At the PBEsol level, Rh1 Sr2 (Fm-3m, No. 225) shows a ΔHf of -0.05 eV atom⁻¹.
At the HSE06 level, Al1 In2 N1 Sb2 (P3m1, No. 156) (remark: without LO-TO splitting) shows a highest phonon wavenumber at q = 0 (without LO–TO splitting) of 696 cm^-1.
At the r²SCAN level, L12 VRh3 ([111] axis strained by +1.5%, remaining dimensions unchanged) (remark: without LO-TO splitting) shows a highest phonon wavenumber at q = 0 (without LO–TO splitting) of 234 cm^-1.
At the PBEsol0 level, Mg2 Pb3 S5 (R-3m, No. 166) ([1-100] axis strained uniaxially by -2%) shows a calculated E_gap of 0.92 eV.
At the HSE06 level, L12 VNi3 (Pm-3m, No. 221) shows a mean atomic volume of 11.1 Å^3/atom. Experimentally, VNi3 (I4/mmm) has a volume of 11.14 Å³/atom (diffraction).
At the r²SCAN level, scandium monosilicide (Pnma, No. 62) shows a ΔHf of -0.87 eV atom⁻¹.
At the LDA level, Fe1 O1 Sc3 (Pm-3m, No. 221) shows a ΔHf of -1.33 eV atom⁻¹.
According to LDA, C1 Mo2 N1 Ru2 (Pm, No. 6) has a ΔHf of -0.14 eV atom⁻¹.
At the HLE16 level, O6 Sn1 Ti1 Zn2 (R3, No. 146) shows a calculated E_gap of 3.08 eV.
At the HSE06 level, L12 FePt3 (Pm-3m, No. 221) ([110] axis strained uniaxially by +1.5%) (remark: not the ground state; without LO-TO splitting) shows a highest phonon wavenumber at q = 0 (without LO–TO splitting) of 190 cm^-1.
At the HISS+SOC level, Ti2VMoN2 (Imm2) (-2% uniaxial strain along [001]) shows an average DOS within approximately ±0.2 eV of the Fermi level of 0.378 states/eV per atom.
At the AM05 level, Au2 Ba1 Sr1 (P4/mmm, No. 123) shows a mean atomic volume of 28.7 Å^3/atom.
At the r²SCAN level, Bi1 In2 P1 (I-42d, No. 122) shows a lowest optical phonon frequency at Γ (imaginary shown as negative) of 36.27 cm^-1.
At the LDA level, Ag1 Cu1 Se4 Si1 Zn1 (I-4, No. 82) shows a ΔHf of -0.26 eV atom⁻¹.
At the PBEsol level, Y2AlSi3 (Imm2) shows a bulk modulus B of 91 GPa.
At the TASK level, Ba5 O1 Sb2 Te1 (P4/mmm, No. 123) shows an average electron effective mass of 0.31 m0.
According to PBEsol, BaCaSb2N2 (P-4m2) has a calculated E_gap of 0.00 eV.
According to SOGGA, MgTi4AlC2 (P-6m2) (on the lattice of MgV4AlC2) has an average DOS within approximately ±0.2 eV of the Fermi level of 0.631 states/eV per atom.
At the HISS level, Ag5 Sr1 (F-43m, No. 216) (P = 2 GPa) shows a mean atomic volume of 20.9 Å^3/atom. When Ag5 Sr1 (P6/mmm) at ambient pressure is measured, the volume is 21.47 Å³/atom (diffraction).
According to r2SCAN+rVV10, Ga1 La1 O2 S1 (P4mm, No. 99) has an average electron effective mass of 0.24 m0.
According to TPSS, Mn1 Nb1 O7 Sc2 (Cm, No. 8) (remark: doubtful: it includes the strain energy of another functional's geometry) has a ΔHf of -2.77 eV atom⁻¹.
According to r²SCAN, Au2 La1 P2 Sr1 (P-3m1, No. 164) ([11-20] axis strained uniaxially by -2.4%) has a strain averaged over the two transverse directions of 0.764 %.
At the r²SCAN level, Ba2 Cu1 Mg1 (R3m, No. 160) (at the lattice parameters of Ba2MgPd) shows an average nearest-neighbor distance ⟨dNN⟩ of 3.124 Å and a mean distance d_avg of the 3 nearest atoms from the Cu site of 2.705 Å.
According to BEEF-vdW, In2 S3 Se3 Y2 (Cm, No. 8) has a direction-averaged hole mass mh (harmonic mean) of 0.635 m0 and a ΔE_mix vs. P3m1 YInSe3 and P3m1 YInS3 of 4.731 meV per atom.
At the LDA level, Hf1 Pt2 S2 Se4 (C2/m, No. 12) shows a mean atomic volume of 20.2 Å^3/atom.
According to PET-MAD-S 1.6 (machine-learned potential), PbMg3Se2Te2 (Amm2) has a Hill-averaged shear modulus GH of 14.97 GPa, a modulus of elasticity (Hill average) of 39.37 GPa, a Poisson's ratio (Voigt–Reuss–Hill average) of 0.315, an isotropic aggregate VP of 3.476 km s⁻¹, a polycrystalline transverse sound velocity of 1.807 km s⁻¹ and a θD^el of 190.8 K.
At the B3LYP level, Al1 As2 Ga1 In2 Sb2 (Pm, No. 6) shows a calculated minimum vertical band gap of 0.516 eV.
According to LAK, millerite (nickel sulphide) (R3m, No. 160) has an average DOS within approximately ±0.2 eV of the Fermi level of 0.428 states/eV per atom.
At the r²SCAN level, As1 Br6 K1 Li2 (R-3, No. 148) shows a static k value of 11.7.
According to r²SCAN, lanthanum disilicide (P63mc, No. 186) has a density of 4.651 g/cm^3, an average nearest-neighbor distance ⟨dNN⟩ of 2.599 Å, an a of 3.991 Å, a unit-cell parameter c of 10.10 Å and a mean distance d_avg of the 16 nearest atoms from the La site of 3.547 Å. When LaSi2 (tetragonal, ThSi2 type, I41/amd) is measured, the density is 5 g/cm³.
At the r²SCAN level, Li1 S1 Sc1 Se1 (P3m1, No. 156) shows a calculated E_gap of 2.02 eV.
At the AM05 level, C5 Pb1 Si4 (R3m, No. 160) (remark: doubtful: it includes the strain energy of another functional's geometry) shows a ΔHf of 0.28 eV atom⁻¹.